Simulation summary

* LiBiV2O7 [C2], [001] axis strained uniaxially by -0.8%: DFT-PBEsol maximum first-shell Bi–neighbour separation r_max 2.471 angstrom, average strain perpendicular to the loading direction 0.293 %
* tin disulfide, 2D slab, +3% equibiaxial in-plane strain: DFT-r2SCAN lowest optical phonon frequency at Γ (imaginary shown as negative) 191.3 cm⁻¹
* WMoSi4 [P2], +2% biaxial strain in the (001) plane, other dimensions held: DFT-PBEsol mean nearest-neighbour distance 2.599 angstrom, shortest Si–neighbor distance in the first coordination shell 2.587 angstrom, maximum first-shell Si–neighbour separation r_max 2.712 angstrom
* Fe2Co3Ni3 [P-4m2]: DFT-r2SCAN magnetic moment per atom 1.6 μB/atom
* hexagonal zinc sulfide: DFT (LDA) incompressibility 87 GPa; vs observed: bulk modulus = 76 GPa (single crystal)
* trigonal selenium, under 0.5 GPa pressure: PBE+D3(BJ) calculated minimum direct band gap 0.428 eV; vs observed: Se (P3221) at ambient pressure: smallest direct gap = 1.95 eV (at an unstated temperature)
* AuInAsCl [P3m1]: rev-vdW-DF2 (remark: doubtful) mean Fermi velocity ⟨v_F⟩ 3.881 10⁵ m/s
* Mo3Zr2N5 [R-3m], on the lattice of Hf3Zr2N5: DFT (LDA) DOS near E_F (about ±0.2 eV) 0.547 states/eV per atom
* Ag2FeNi3O8 [R-3m]: DFT (LDA) formation energy from the elements -1.0 eV atom⁻¹
* Al2CS [R3m], [11-20] axis strained uniaxially by -1%: GLLB-SC calculated minimum direct band gap 2.751 eV
* CoAuCu2Sn4 [P3m1], [11-20] axis strained uniaxially by -3%: DFT-PBE cell parameter a 4.148 angstrom, c 10.71 angstrom, density 9.142 g/cm3, mean nearest-neighbour distance 2.629 angstrom, shortest Co–neighbor distance in the first coordination shell 2.538 angstrom, maximum first-shell Co–neighbour separation r_max 2.719 angstrom
* NbSe2Br2 [C2/m], +1.2% biaxial strain in the (001) plane: PBE+D3(BJ) maximum first-shell Br–neighbour separation r_max 2.773 angstrom, strain component in the direction normal to (001) -0.650 %
* SiO2 [C2/c], -4.5% uniaxial strain along [010], other dimensions held: DFT-PBEsol (remark: without LO-TO splitting) highest Γ-point phonon frequency 1224 cm⁻¹; vs observed: unstrained SiO2 (P42/mnm): highest zone-centre phonon = 966.2 cm⁻¹ (Raman)
* Sr2ZrGeO6 [Fm-3m]: DFT-r2SCAN cell volume per atom 12 Å³ per atom
* Ta3VO10 [Pm], (001) plane strained biaxially by +2%: DFT-PBE maximum first-shell V–neighbour separation r_max 1.761 angstrom, strain component in the direction normal to (001) -1.597 %
* zirconium disulfide, 2D slab, at the lattice parameters of TiS2: DFT-PBE ionisation energy 5.8 eV
* ordered W0.75Mo0.25Se1.5Te0.5 [P3m1], (0001) in-plane biaxial strain of +1.5%, no out-of-plane cell relaxation: MACE-MPA-0+D3(BJ) (machine-learned potential) energy difference ΔE with respect to the unstrained lattice 5.350 meV atom⁻¹, avg. in-plane stress (+ = tension) 2.607 GPa
* lanthanum hexaboride [Pm-3m]: SCAN cell volume per atom 10 Å³ per atom; vs observed: volume = 10.26 Å³/atom (diffraction)
* Ti4Co7Ge6 [Im-3m]: DFT (LDA) DOS near E_F (about ±0.4 eV) 0.683 states/eV per atom
* LiSrP [P-62m]: r2SCAN+rVV10 electron band mass 0.38 m0
* rock-salt hafnium carbide, under uniaxial strain of -3% in the [001] direction, other dimensions fixed: DFT-PBEsol lowest optical phonon frequency at Γ (imaginary shown as negative) 441.6 cm⁻¹
* barium triselenide [P-421m], [100] axis strained uniaxially by +1.5%: DFT-HSE06 calculated band gap E_g 1.7 eV; vs observed: unstrained BaSe3 (P-421m): band gap = 1.6 eV (powder, optical absorption edge)
* cesium strontium fluoride [R-3c]: DFT-PBEsol ε_∞ (isotropic average) 2.299, long-wavelength index of refraction (isotropic average) 1.516, signed birefringence (n_ε − n_ω) -0.007
* CaZnF4 [Cmmm]: DFT-r2SCAN (remark: doubtful: it includes the strain energy of another functional's geometry) formation energy from the elements -3.4 eV atom⁻¹